{"formula": "Sr3In2P4", "sg": "Pnnm", "case": "neutral Sr vacancy", "xc": "r²SCAN", "vacancy-induced change in total magnetic moment [μB]": 0.00}
{"formula": "Ag2 Ge1 Mg1 Te4", "sg": "I-42m", "xc": "G0W0 with spin-orbit coupling", "calculated band gap Eg [eV]": 0.7}
{"formula": "KCo(C2H8N2)(CO3)2·H2O", "sg": "P2/c", "xc": "r2SCAN+U+rVV10", "volume [Å³ per atom]": 10, "measured": "volume = 9.81 Å³/atom (173 K, diffraction)"}
{"formula": "Ir1 Ni1 Si1", "sg": "F-43m", "case": "(1 1 1)-oriented surface, sites: 1", "xc": "RPA, on RPBE's structures", "RPA adsorption energy of H [eV]": -0.42, "RPA adsorption energy of CO [eV]": -1.41, "E_ads(H) − E_ads(CO) (RPA) [eV]": 0.99}
{"formula": "diamond cubic Sn", "case": "(1 1 0)-oriented surface", "xc": "r2SCAN+rVV10", "E_surf [J m⁻²]": 0.8, "measured": "Sn (I41/amd): mean surface energy = 0.69 J/m²"}
{"formula": "defect chalcopyrite ZnGa2Te4", "sg": "I-4", "case": "(1 0 2)-oriented surface", "xc": "HSE06, as a correction to r2SCAN+rVV10", "E_vac − E_VBM (HSE06) [eV]": 5.58, "E_vac − EC (HSE06) [eV]": 3.93}
{"formula": "As2 Cu3 K1 Li2", "sg": "R-3m", "xc": "r²SCAN", "calculated direct gap Eg^dir [eV]": 0.39}
{"formula": "F4 Mg1 Sn1", "sg": "C2", "xc": "r2SCAN+rVV10", "volume [Å³ per atom]": 14}